{"formula": "Zr₄RhCu", "sg": "Cmmm, #65", "xc": "HISS", "remark": "without LO-TO splitting", "top zone-centre optical mode [1/cm]": 235}
{"formula": "beta′-MoO₃", "xc": "r2SCAN", "lowest ω_opt(Γ) (< 0 if imaginary) [1/cm]": 40.61, "direction-averaged optical dielectric constant": 5.481, "directionally averaged long-wavelength refractive index": 2.341, "experiment": "MoO3 (Pnma): electronic permittivity = 5.7, refractive index = 2.3"}
{"formula": "InPS₃Se", "sg": "P1, #1", "xc": "PET-OMAD-S+D3(BJ) (machine-learned potential)", "polycrystalline shear modulus in the Voigt-Reuss-Hill approximation [GPa]": 13.43, "VRH Young's modulus [GPa]": 34.68, "ν (Hill average)": 0.292, "longitudinal wave velocity of the polycrystalline aggregate [km s⁻¹]": 3.432, "transverse sound velocity v_t of the polycrystalline aggregate [km s⁻¹]": 1.861, "Debye temperature from elastic wave velocities [K]": 217.7}
{"formula": "YCuAl5", "sg": "P4/mmm", "xc": "LAK", "density of states within about 0.2 eV of the Fermi energy [states/eV per atom]": 0.269}
{"formula": "MgSO4", "sg": "Cmcm", "xc": "HSE06", "remark": "doubtful: it includes the strain energy of another functional's geometry", "E_form [eV/atom]": -2.11, "experiment": "formation enthalpy = -1284.9 kJ/mol (298 K)"}
{"formula": "Cs₃AsO₄", "sg": "P6₃, #173", "xc": "HSE06", "lowest ω_opt(Γ) (< 0 if imaginary) [1/cm]": 27.70}
{"formula": "Ni₂Cu₃", "sg": "C2/m, #12", "xc": "r2SCAN", "ρ [g/cc]": 9.331, "average nearest-neighbor distance [Å]": 2.479, "unit-cell edge length a [Å]": 7.837, "unit-cell edge length b [Å]": 3.540, "c-axis lattice parameter [Å]": 5.549, "cell angle beta (conventional cell) [°]": 134.6}
{"formula": "ZnHfN2", "sg": "I-42d", "xc": "LDA", "remark": "doubtful", "hole effective mass (harmonic mean over directions) [mₑ]": 1.418}
{"formula": "rock-salt CdS", "sg": "Fm-3m", "case": "-0.5% biaxial strain in the (110) plane", "xc": "PBEsol", "strain energy [meV atom⁻¹]": 0.568, "mean in-plane stress (negative in compression) [GPa]": -0.708}
{"formula": "InAl₄SbAs₄", "sg": "R3m, #160", "case": "(11-20) biaxial strain, ε = +0.5%", "xc": "HSE06", "unit-cell edge length a [Å]": 4.157, "c-axis lattice parameter [Å]": 51.13, "ρ [g/cc]": 4.210, "average nearest-neighbor distance [Å]": 2.502, "min. Sb–1NN distance [Å]": 2.601, "longest Sb–neighbour distance in the first coordination sphere [Å]": 2.670}
{"formula": "Y₂LuFeO", "sg": "P4/mmm, #123", "case": "P = 15 GPa", "xc": "HSE06", "magnetization M [μ_B/atom]": 0.30}
{"formula": "YRuPdSi2", "sg": "I-4m2", "xc": "HSE06", "computed band gap [eV]": 0.00}
{"formula": "Al₂Se₂Te", "sg": "I4₁md, #109", "xc": "PET-OMat-S (machine-learned potential)", "E_form [eV/atom]": -0.74}
{"formula": "TiGeO₄", "sg": "I-4m2, #119", "xc": "HSE06+BSE", "E_b^exc of the direct-exciton ground state [eV]": 0.446, "lowest bright exciton energy [eV]": 3.846, "index of refraction n at a wavelength of 589 nm accounting for electron-hole attraction": 2.333}
{"formula": "CaRuO₄", "sg": "I4₁/a, #88", "case": "(001) biaxial strain, ε = +0.5%", "xc": "r2SCAN", "mean atomic volume [Å³ per atom]": 13.0}
{"formula": "MnTiF₆", "sg": "Fm-3m, #225", "case": "-2% uniaxial strain parallel to [111]", "xc": "PBEsol+U", "computed band gap [eV]": 3.13}
{"formula": "Zn₂SnSiO₆", "sg": "R3, #146", "xc": "r2SCAN+rVV10", "mean atomic volume [Å³ per atom]": 9.7}
{"formula": "Co₅Al₄Ge", "sg": "P4/mmm, #123", "case": "+1% uniaxial strain parallel to [001]", "xc": "LDA", "magnetization M [μ_B/atom]": 0.10}
{"formula": "tetragonal YNbO₄", "sg": "I4₁/a, #88", "case": "(001) biaxial strain, ε_∥ = +2.4%, ε_⊥ = 0", "xc": "r2SCAN", "average nearest-neighbor distance [Å]": 1.966, "min. Y–1NN distance [Å]": 2.390, "longest Y–neighbour distance in the first coordination sphere [Å]": 2.410}
{"formula": "CdHgZn₂Se₄", "sg": "P-42m, #111", "xc": "evGW0@r2SCAN", "computed band gap [eV]": 1.25}
{"formula": "CsAlC2S3O3", "sg": "P1", "xc": "SevenNet-0 (machine-learned potential)", "mean atomic volume [Å³ per atom]": 19.9}
{"formula": "In₃Ga₃P₅As", "sg": "P3m1, #156", "xc": "r2SCAN", "m_e* [mₑ]": 0.14}
{"formula": "Ta₅Cr", "sg": "C2/m, #12", "case": "-1% uniaxial strain parallel to [001]", "xc": "PBEsol", "remark": "without LO-TO splitting", "top zone-centre optical mode [1/cm]": 234}
{"formula": "Cd4HgSe5", "sg": "R3m", "xc": "Stillinger-Weber (force field)", "lowest ω_opt(Γ) (< 0 if imaginary) [1/cm]": 35.13}
{"formula": "NbCo₂Zn", "sg": "Fm-3m, #225", "case": "(001) biaxial strain, ε = -1.2%", "xc": "r2SCAN", "magnetization M [μ_B/atom]": 0.26}
{"formula": "InGaSb₂", "sg": "R3m, #160", "xc": "PBEsol", "density of states within about 0.2 eV of the Fermi energy [states/eV per atom]": 0.042}
{"formula": "NaNiO₂", "sg": "P2₁/c, #14", "xc": "HSE12s", "highest spin magnetic moment among all atomic sites [μB]": 0.988, "experiment": "NaNiO2 (monoclinic Jahn-Teller distorted layered structure, C2/m): ordered moment = 1 μB (powder, for Ni, neutron diffraction)"}
{"formula": "Li₂CdSnS₄", "sg": "I-42m, #121", "case": "(001) biaxial strain, ε = +1.5%", "xc": "HSE06", "computed min. direct gap [eV]": 2.887, "experiment": "unstrained Li2CdSnS4 (orthorhombic, Pmn21): band gap = 3.26 eV"}
{"formula": "CoAlGe", "sg": "P4/nmm", "case": "-1% biaxial strain in the (110) plane", "xc": "r2SCAN+rVV10", "density of states within about 0.2 eV of the Fermi energy [states/eV per atom]": 0.325, "spin polarisation of the electronic states near the Fermi level [%]": 21.88, "highest spin magnetic moment among all atomic sites [μB]": 0.647, "strain energy [meV atom⁻¹]": 2.809, "mean in-plane stress (negative in compression) [GPa]": -3.210}
{"formula": "CsYSTe", "sg": "R3m", "xc": "WC", "computed min. direct gap [eV]": 1.820}
{"formula": "Ti₂Co", "sg": "I4/mmm, #139", "case": "P = 2 GPa", "xc": "PET-OMat-S (machine-learned potential)", "lowest ω_opt(Γ) (< 0 if imaginary) [1/cm]": 184.9}
{"formula": "Ge₂SiC", "sg": "P3m1, #156", "xc": "r2SCAN", "lowest ω_opt(Γ) (< 0 if imaginary) [1/cm]": 62.35}